DFT results

When As2 Cr2 I2 V1 in C2/m (+0.8% uniaxial deformation along [001]) is calculated with MACE-MPA-0 (machine-learned potential), the energy relative to the unstrained cell is 0.154 meV/atom and the uniaxial stress, positive in tension is 0.253 GPa.

When Co1 Mo2 Ni1 in Pmmm is calculated with PET-OMat-S (machine-learned potential), the volume is 13.0 Å³/atom.

When NaLaZr2O6 in Fm-3m is calculated with revTPSS (remark: doubtful: it includes the strain energy of another functional's geometry), the energy relative to the P4/mmm structure is 99.30 meV/atom.

We ran PBE on S7 Se1 Zr4 in R3m and found that its mean electron mass is 0.29 m_e.

When Cd1 Mg1 Se3 Zn1 in P3m1 is calculated with r²SCAN, the hole mass (harmonic mean over directions) is 0.366 m_e.

When magnesium silicon nitride in R3m is calculated with LDA, the mean electron mass is 0.40 m_e.

We ran LDA on C4 Ge3 Si1 in P4̄3m ((111) in-plane biaxial strain of +1.5%) and found that its calculated smallest direct gap is 1.596 eV.

When an isolated sheet of Bi1 Sb1 Te3 is calculated with r2SCAN+D3(BJ) (remark: doubtful), the electron affinity is 4.22 eV.

We ran GW (G0W0 from PBE) on Ge3 S4 Sn1 in Cm (remark: doubtful: the gap is so narrow that the bands may be crossed or inverted) and found that its calculated band gap is 0.12 eV. As measured, Ge0.75Sn0.25S (Pnma) has a band gap of 1.4 eV (nanostructure, diffuse reflectance).

When an isolated sheet of S1 Se1 W1 (-0.8% in-plane biaxial strain) is calculated with PBEsol (remark: doubtful), the electron affinity is 3.98 eV.

We ran PBE on Mo1 N2 Ti1 in P6₃/mmc (-3% biaxial strain parallel to (0001), zero out-of-plane strain) and found that its lowest optical phonon at the zone centre (negative if imaginary) is 139.2 cm⁻¹.

We ran PBE on Al10 Nb1 W1 in P312 ((0001) in-plane biaxial strain of +2%) and found that its volume is 16.4 Å³/atom.